DFT results

Formula, Symmetry, System, lab value, Theory, Remark, Result
RbHgF2Br, No. 11, -, -, GGA-PBEsol, -, compression modulus 10 GPa
Np2Se5, No. 137, "(001) facet, film thickness 5.2 Å", -, GGA-PBEsol, "doubtful: the k-mesh, or the interpolation on it, may be too coarse", magnetization M 1.0 μB/atom
WSi2C3, No. 44, "(010) facet, film thickness 14.3 Å", -, HSE, doubtful: it includes the strain energy of another functional's geometry, surface energy γ 1.3 J m-2
SnSe, P21/m, "sheet, 4 layers", "SnSe (orthorhombic (GeS-type, Pnma)): electron affinity = 4.03 eV ((100) face, photoemission plus optical absorption)", GGA-PBEsol, "doubtful: the cells may differ in a second way, such as a distortion that only some of them made, so their differences needn't come from the stated change", CBM depth below vacuum 3.7 eV